Calculated properties

## monoclinic In2RbKAs2O [No. 8]
PET-MAD-S 1.6 (machine-learned potential) results
remark: without LO-TO splitting
highest Γ-point phonon frequency: 583 1/cm

## L12 Pt$_3$Ag [Pm$\bar{3}$m], +1.6% uniaxial strain along [001], other dimensions held
PET-OMat-S (machine-learned potential) results
remark: without LO-TO splitting
highest Γ-point phonon frequency: 181 1/cm

## monoclinic ZrWSe$_4$ [P2/m]
rVV10 results
average volume per atom: 23 Å³/atom

## Na2ScInCl6 [R3]
DFT (r2SCAN) results
hole effective mass (harmonic mean over directions): 2.946 m_0

## In2AlAs2N [Imm2]
PET-OMat-S (machine-learned potential) results
Debye temperature derived from elastic moduli: 246.9 K

## tetragonal PtTeO$_4$ [I$\bar{4}$]
PET-MAD-S 1.6 (machine-learned potential) results
elastic stiffness constant C$_{44}$: 20.36 GPa
Poisson's ratio ν$_H$ in the Hill approximation: 0.253
polycrystalline longitudinal sound velocity: 2.949 km s⁻¹
polycrystalline transverse sound velocity: 1.695 km s⁻¹
Debye temperature derived from elastic moduli: 226.7 K

## ZrMo2SiC4 [P3m1]
DFT (r2SCAN) results
softest optical mode frequency at q = 0 (negative if unstable): 85.01 1/cm

## tetragonal Rb$_2$NaNbSe$_4$ [I$\bar{4}$2m]
hybrid DFT (HSE06) results
electron effective mass m*: 0.82 m_0

## tetragonal NbNi$_2$Ga [P4/mmm]
DFT-PBEsol results
direction-averaged resistivity scaling figure of merit (ρ$_{0λ}$): 7.298 10⁻¹⁶ Ω m²
bulk resistivity × MFP, basal plane: 6.282 10⁻¹⁶ Ω m²
ρλ along the c-axis: 10.79 10⁻¹⁶ Ω m²
Poisson's ratio ν$_H$ in the Hill approximation: 0.331
polycrystalline longitudinal sound velocity: 5.721 km s⁻¹
polycrystalline transverse sound velocity: 2.874 km s⁻¹

## hexagonal NaTaO$_2$ [P6$_3$/mmc]
DFT (LDA) results
softest optical mode frequency at q = 0 (negative if unstable): 61.78 1/cm
ε$_∞$ (isotropic average): 7.336
directionally averaged long-wavelength refractive index: 2.708

## MgRh2PdB [P4/mmm]
DFT-PBEsol results
bulk modulus: 184 GPa

## delafossite copper indium oxide, +2.4% shear strain between [11-20] and [1-100]
DFT-PBEsol results
elastic strain energy: 1.229 meV atom⁻¹
shear stress τ: 1.204 GPa

## tetragonal CuInSn [P4$_2$/mmc]
DFT (LDA) results
remark: without LO-TO splitting
highest Γ-point phonon frequency: 188 1/cm

## Ga2AlN3 [I-4m2], at 2.5 GPa
hybrid DFT (HSE06) results
computed band gap: 3.9 eV
measured: Ga2AlN3 (alloy, P63mc): band gap = 4.09 eV (film, photoluminescence peak)

## rhombohedral B$_2$AsSb [R3m], +0.8% biaxial strain in the (0001) plane
sX-LDA results
computed band gap: 1.0 eV

## NbCu [P4/mmm]
DFT-PBEsol results
formation energy: 0.1 eV atom⁻¹

## tetragonal Ni$_2$Au [I4/mmm]
DFT (r2SCAN) results
remark: without LO-TO splitting
highest Γ-point phonon frequency: 257 1/cm

## TaNb2Sn3Se6 [P-62m]
DFT (r2SCAN) results
average volume per atom: 24 Å³/atom

## orthorhombic TiAu$_5$ [Cmmm], at 15 GPa
EAM (force field) results
remark: without LO-TO splitting
highest Γ-point phonon frequency: 232 1/cm

## tetragonal ordered In$_{0.8}$Ga$_{0.2}$P$_{0.8}$As$_{0.2}$ [I$\bar{4}$m2], at 1 GPa
DFT-PBEsol results
average volume per atom: 24 Å³/atom

## monoclinic TlZnInI$_2$Br$_4$ [C2]
hybrid DFT (HSE06) results
computed band gap: 3.1 eV

## trigonal NaInGeF$_6$ [P312], on the lattice of NaInSnF6
DFT (r2SCAN) results
softest optical mode frequency at q = 0 (negative if unstable): 36.62 1/cm
ε$_∞$ (isotropic average): 2.217
directionally averaged long-wavelength refractive index: 1.489
birefringence Δn (n$_e$ − n$_o$): 0.014

## monoclinic Ba$_2$Bi$_2$O$_2$Te$_3$ [C2/m]
DFT-PBEsol results
average volume per atom: 29 Å³/atom

## tetragonal LiYSn$_2$ [I4/mmm]
hybrid DFT (HSE06) results
formation energy: -0.6 eV atom⁻¹

## orthorhombic K$_2$CuI [Cmcm]
PBEsol+U results
computed band gap: 0.0 eV

## tetragonal CuAgMnSnSe$_4$ [I$\bar{4}$]
PET-OMat-S (machine-learned potential) results
bulk modulus: 50 GPa

## In5P2AsSb2 [R3m]
PET-MAD-S 1.6 (machine-learned potential) results
remark: without LO-TO splitting
highest Γ-point phonon frequency: 318 1/cm

## alpha-tin [Fd$\bar{3}$m], -0.5% biaxial strain in the (110) plane
DFT (r2SCAN) results
average DOS within approximately ±0.2 eV of the Fermi level: 0.029 states/eV per atom
elastic strain energy: 0.490 meV atom⁻¹
mean biaxial stress (tension positive): -0.452 GPa

## trigonal SrZrCu$_2$Zn$_2$ [P$\bar{3}$m1]
DFT (r2SCAN) results
formation energy: -0.2 eV atom⁻¹

## LaTlOSe2 [Aem2]
hybrid DFT (HSE06) results
computed lowest direct bandgap: 1.622 eV

## orthorhombic PbSnSrTe3 [Imm2], on the lattice of CaSnPbTe3
DFT (r2SCAN) results
mean nearest-neighbour (NN) spacing: 3.193 angstrom
⟨d⟩ from the Sr site to its 6 NNs: 3.258 angstrom

## Ba2ZnO2Br2 [C2/m]
DFT (r2SCAN) results
electron effective mass m*: 0.41 m_0